Simulation summary

[DFT (PBEsol)] Sr6Ag3AlSn2 (C2): shortest Ag nearest-neighbour distance = 2.710 Å, longest Ag bond length in the first coordination shell = 2.934 Å
[TM] ordered Si0.5Ge0.5 (I213) (remark: doubtful: the cell isn't fully relaxed): density of states within about 0.4 eV of the Fermi energy = 0.166 states/eV per atom
[r²SCAN0] ordered Mg0.2Cd0.4Zn0.4Se (R3m), lattice parameters set to MgCd2Zn2S5 values: theoretical bandgap = 3.34 eV
[DFT (PBEsol)] BrNU (P4/nmm): mass density = 8.987 g/cm³, average nearest-neighbor distance = 2.534 Å, lattice parameter a = 3.782 Å, unit cell dimension c = 8.574 Å, average of the 4 shortest interatomic distances from the U site = 2.219 Å [observed: a = 3.944, c = 7.95 Å (PbFCl type)]
[SevenNet-0 (machine-learned potential)] IrMn7 (I4/mmm) (remark: without LO-TO splitting): highest Γ-point phonon frequency = 346 cm-1
[PET-MAD-S 1.6+D3(BJ) (machine-learned potential)] monoclinic As2Te3 (remark: without LO-TO splitting): highest Γ-point phonon frequency = 200 cm-1 [observed: highest zone-centre phonon = 200 cm⁻¹ (alpha, monoclinic, powder, 300 K, Raman spectroscopy)]
[DFT (PBEsol)] AlGaInP3 (Imm2): lowest optical phonon frequency at Γ (imaginary shown as negative) = 73.70 cm-1, ε_∞ (isotropic average) = 9.984, average κ_L at 300 K = 31.06 W/(m K), κ_l,avg (300 K, no isotope scattering) = 31.45 W/(m K), isotropically averaged refractive index n(λ → ∞) = 3.160
[hybrid DFT (HSE06)] As2GeO5 (Cmc21): theoretical smallest direct gap = 3.809 eV